DFT results

## Na2MgPb (space group P63/mmc)
HSE06 results
computed energy gap: 0.00 eV
experimental value: band gap = 0 eV (metallic, no gap)